ordered Hg0.4Zn0.6S in R3m, (11-20) slab, 3.9 Å film by DFT-r2SCAN => conduction band minimum below the vacuum level 3.77 eV
metallic silver (Ag) in Fm-3m, (001) slab, 10.1 Å film by SCC-DFTB (tight binding) => electronic density of states near the Fermi level (within about 0.2 eV) 0.317 states/eV per atom
LaAl2Ge2 in P-3m1 by DFT-PBE => unit-cell parameter a 4.339 Å, cell parameter along the c axis 7.017 Å, crystal density 4.907 g cm⁻³, average nearest-neighbor distance ⟨dNN⟩ 2.697 Å, smallest interatomic separation 2.586 Å [observed: a = 4.297, c = 7.013 Å (powder, X-ray diffraction)]
K-Pb compound KPb in P4/mmm by DFT-r2SCAN (remark: doubtful: the cell and its end members may not have kept one structure) => mixing enthalpy (reference states: K and Pb, both in space group Fm-3m) -135.8 meV atom⁻¹
TiHf2CN2 in P3m1 by vdW-DF2 => electronic density of states near the Fermi level (within about 0.4 eV) 0.299 states/eV per atom
Al6PSb3As2 in Pm by PET-OMat-S (machine-learned potential) => bulk modulus K 58 GPa
ordered In0.4Ga0.4Al0.2P in R3m by DFT-PBE => formation energy -0.36 eV per atom
strontium palladium zinc silicide (SrPdZnSi2) in I-4m2, (100) slab, 6.4 Å film by DFT (LDA) => electronic density of states near the Fermi level (within about 0.2 eV) 0.418 states/eV per atom